* tetragonal Co2Al3 (I4/mmm), at 4.5 GPa: PBEsol+SOC electronic density of states near the Fermi level (within about 0.2 eV) 0.474 states/eV per atom, largest local spin magnetic moment μ_spin 0.525 μ_B, largest single-atom μ_orb (magnitude) 0.023 μ_B
* orthorhombic MnFe2 (Cmcm): GGA-PBEsol mean atomic volume 10.0 Å³/atom
* Nb3WSi2C6 (P3m1): MACE-MPA-0 (machine-learned potential) lowest q = 0 optical phonon frequency ν_opt (minus sign if imaginary) 36.50 cm-1
* cubic Cs2LiNF6 (Fm-3m), at 3 GPa: WC electron effective mass m* 1.84 m0
* monoclinic Mo2Re2S7Te (Pm): HSE06+D3(BJ) mean atomic volume 17.2 Å³/atom
* MoAl3 (P63/mmc): r²SCAN ΔE_f -0.17 eV per atom
* perovskite yttrium scandate, -2% uniaxial strain along [001]: HSE calculated energy gap 6.39 eV; vs measured: YScO3 (amorphous): band gap = 6.0 eV (film)
* MgCl2 (Fm-3m): r²SCAN mean atomic volume 21.0 Å³/atom; vs measured: MgCl2 (P-3m1): volume = 22.68 Å³/atom (diffraction)
* Co4Ag3 (R-3m): GGA-PBEsol mean atomic volume 13.3 Å³/atom
* orthorhombic nickel subsulfide (Cmcm): PBEsol+DMFT largest long-lived d-shell local moment in the paramagnetic state 0.217 μ_B, largest equal-time local magnetic moment of any d shell 1.049 μ_B, ratio of the quasiparticle effective mass to the band mass 1.659
* ErFeAl (Amm2): GGA-PBE lattice parameter a 8.642 Å, lattice constant b 5.359 Å, c-axis length 9.151 Å
* trigonal Sn2PtTe6 (P-3m1): SOGGA electronic density of states near the Fermi level (within about 0.2 eV) 0.406 states/eV per atom